First-principles data

When MoZnAl2 (space group I-4m2, tetragonal) is calculated with SevenNet-0 (machine-learned potential), the stiffness matrix element C44 is 42.06 GPa, the ν (Hill average) is 0.429, the polycrystalline longitudinal elastic wave velocity vl is 5.438 km/s, the isotropic aggregate VS is 1.913 km/s and the Debye temperature from elastic constants is 264.0 K.
When CaSnS2 (space group P4/mmm) is calculated with HSE06, the average volume per atom is 23.9 Å^3/atom.
We ran r2SCAN+rVV10 on Sn2Se3S (space group C2, monoclinic) (remark: doubtful: it relaxed to a cell whose proportions differ from the given one's by over 8%) and found that its hole effective mass (harmonic mean over directions) is 0.440 m₀ and its E_mix (ref. SnSe2 and SnS2, both I-42d) is 2.044 meV/atom.
We ran PBEsol on Fe6BGe2 (space group P-62m) and found that its theoretical energy gap is 0.00 eV.
We ran MACE-MPA-0 (machine-learned potential) on ZnHgSe2 (space group Cm, monoclinic) (-1% [001] uniaxial strain) and found that its lowest Γ-point phonon frequency excluding acoustic modes (imaginary reported as negative) is 18.55 1/cm.
We ran optB88-vdW on LiGaGe (space group F-43m, cubic) and found that its average volume per atom is 18.6 Å^3/atom. As measured, LiGaGe (P63mc) has a volume of 17.07 Å³/atom (diffraction).
When NaICl2 (space group C2/c) (+2% biaxial strain in the (001) plane, other dimensions held) is calculated with r2SCAN, the strain energy is 2.526 meV/atom and the mean biaxial stress (tension positive) is 0.626 GPa.
When TiSb2O6F2 (space group P-3) is calculated with LDA, the average volume per atom is 14.4 Å^3/atom.
We ran HSE06+BSE on CaO (quicklime) (space group P6_3/mmc, hexagonal) (-0.75% (0001) biaxial strain) and found that its Eb (lowest direct exciton) is 0.659 eV, its lowest bright exciton energy is 4.688 eV and its index of refraction at 589 nm (excitons included) is 2.041. Measurements on unstrained CaO (lime, rock-salt, Fm-3m) find a refractive index of 1.846 (at 530 nm).
We ran PBEsol on SrMgZn2F8 (space group Cmmm) (+1.6% biaxial strain in the (001) plane) and found that its average volume per atom is 13.3 Å^3/atom.
When Au3AgZn4 (space group R-3m, rhombohedral) (5 GPa) is calculated with PBEsol (remark: without LO-TO splitting), the highest-frequency Γ mode without LO–TO splitting is 177 1/cm.
When RbCdIrI2Br2Cl2 (space group P1) is calculated with BLYP, the electron band mass is 2.00 m₀.